Simulation summary

[GW (G0W0 from PBE)] WSeTe in P-3m1: calculated Eg = 0.96 eV
[r2SCAN+D3(BJ)] demicheleite-(Br) (BiSBr) in Pnma, +2.25% uniaxial strain along [010]: calculated Eg = 2.18 eV [experiment: unstrained BiSBr (Pnma): optical gap 1.96 eV (optical absorption)]
[HSE06@PBE] Li4PCl in R-3m: calculated Eg = 1.48 eV
[DFT-r2SCAN] Ta2NbN3 in P-62c: calculated Eg = 0.00 eV
[mBJ] Mg2SiCO6 in R32: calculated Eg = 6.59 eV
[HSEsol] ordered Mg0.25Cd0.75S in Amm2, uniaxial strain ε = -4.5% along [001]: calculated Eg = 2.31 eV
[PW91] HfPt2SSe5, two-dimensional structure, uniaxial strain of -1% parallel to the shortest primitive vector: calculated Eg = 0.71 eV
[DFT-PBEsol] K4InTaCl12 in R-3m: calculated Eg = 1.72 eV
[DFT-HSE06] Na2WSe4 in P-62m (remark: doubtful: the step to a band edge, which was taken from another method's bands, may not hold here): calculated Eg = 0.50 eV
[DFT-PBEsol] NaLaZr2O6 in Fm-3m: calculated Eg = 2.48 eV
[rSCAN] ordered CdSe0.5Te0.5 in R-3m: calculated Eg = 0.00 eV
[DFT-PBEsol] ScZrMnCo in P4mm: calculated Eg = 0.00 eV
[revTPSS] Ba2ZrSnO6 in P4/mmm, uniaxial strain ε = -1% along [110]: calculated Eg = 3.71 eV [experiment: unstrained BaZr0.5Sn0.5O3 (alloy, Pm-3m): band gap 4.2 eV (UV-vis diffuse reflectance at room temperature)]
[DFT-r2SCAN] Ni4GeSi3 in R3, -1.2% biaxial strain in the (0001) plane: calculated Eg = 0.00 eV
[GW (G0W0 from PBE)] ordered Ga0.75Al0.25As in P3m1, +3.6% strain along the [0001] axis, no transverse cell relaxation: calculated Eg = 1.05 eV [experiment: Ga0.75Al0.25As (alloy, F-43m): band gap 1.81 eV (film, 300 K, direct, reflectivity)]
[DFT-HSE06] ferroelectric orthorhombic hafnium(IV) oxide, ε_biax = +1.5% in the (001) plane, all other strains zero: calculated Eg = 5.95 eV [experiment: unstrained HfO2 (monoclinic, P21/c): band gap 6.0 eV (approximate)]